Computed values

Task: estimate the r²SCAN+D3(BJ) result for Ru2Si3 in I4/mmm.
Answer: net magnetization 0.25 Bohr magnetons per atom

Task: estimate the HSE06 result for VSTe in P3m1, trigonal.
Answer: net magnetization 0.48 Bohr magnetons per atom

Q: What does vdW-DF-C09 give for TlMoOCl₄ in C2, monoclinic?
A: The net magnetization is 0.14 Bohr magnetons per atom.

Q: What does r²SCAN+D4 give for LiSrCuF6 in P312?
A: The net magnetization is 0.22 Bohr magnetons per atom.

Q: What does HSE06 give for Pt₂MnMgSr in I4̄m2, tetragonal (remark: not the ground state)?
A: The net magnetization is 0.95 Bohr magnetons per atom.

Task: estimate the r²SCAN+rVV10 result for CoFe₂Ge in P4/mmm, tetragonal (biaxial ε∥ = -1%, (100) plane).
Answer: net magnetization 1.80 Bohr magnetons per atom
As measured, unstrained CoFe2Ge (F-43m) has a saturation moment per atom of 1.25 μB (polycrystal, 5 K, SQUID magnetometry at 5 T).

Q: What does rVV10 give for InGeCrF₆ in P3, trigonal (uniaxial strain ε = +0.75% along [112̄0])?
A: The net magnetization is 0.33 Bohr magnetons per atom.

Q: What does LDA give for CoNiAg4 in P4/mmm?
A: The net magnetization is 0.29 Bohr magnetons per atom.

Q: What does r²SCAN give for NiCo₃AgNb in R3m, rhombohedral (biaxial ε∥ = -0.75%, (0001) plane)?
A: The net magnetization is 0.69 Bohr magnetons per atom.

Task: estimate the LDA result for V₂MgF₆ in C2/m, monoclinic (remark: not the ground state).
Answer: net magnetization 0.67 Bohr magnetons per atom

Q: What does PBEsol give for InCo₃Mn₂ in Cmmm, orthorhombic?
A: The net magnetization is 1.36 Bohr magnetons per atom.

Task: estimate the r²SCAN result for Ta2FeCoPd4 in Cmmm.
Answer: net magnetization 0.46 Bohr magnetons per atom

Q: What does PBEsol give for GaNi₄Fe₃ in P4/mmm, tetragonal?
A: The net magnetization is 1.20 Bohr magnetons per atom.

Q: What does WC give for InCoNiSc in F4̄3m, cubic?
A: The net magnetization is 0.21 Bohr magnetons per atom.

Task: estimate the optB86b-vdW result for TaTiO₄ in I4₁md, tetragonal.
Answer: net magnetization 0.17 Bohr magnetons per atom

Q: What does PBEsol give for Rh2PtCoAl4 in R-3m?
A: The net magnetization is 0.12 Bohr magnetons per atom.

Q: What does MS1 give for WTi₆O₁₂ in R3̄, rhombohedral?
A: The net magnetization is 0.32 Bohr magnetons per atom.

Task: estimate the HSE06 result for Co₂YP₂ in I4/mmm, tetragonal (biaxial ε∥ = -0.8%, (100) plane).
Answer: net magnetization 0.36 Bohr magnetons per atom

Task: estimate the r²SCAN+rVV10 result for tetragonal copper nitroprusside (CuFeC₅N₆O) (biaxial ε∥ = -2.4%, (001) plane).
Answer: net magnetization 0.07 Bohr magnetons per atom

Q: What does HSE06 give for Mo₂V₂SSe₇ in P3m1, trigonal?
A: The net magnetization is 0.17 Bohr magnetons per atom.

Task: estimate the HSE12s result for Pt₆VTa in Cmmm, orthorhombic (+2.4% biaxial (001) strain at constant perpendicular cell length).
Answer: net magnetization 0.24 Bohr magnetons per atom

Q: What does PBEsol give for Zn₂Mn₆CN in Fm3̄m, cubic (remark: doubtful: two programs disagree under PBEsol)?
A: The net magnetization is 0.86 Bohr magnetons per atom.

Q: What does HSEsol give for FeTa₅ in P4/mmm, tetragonal (biaxial ε∥ = -2.4%, (100) plane)?
A: The net magnetization is 0.08 Bohr magnetons per atom.

Q: What does LDA give for Cs2MnI5Br in I4mm?
A: The net magnetization is 0.35 Bohr magnetons per atom.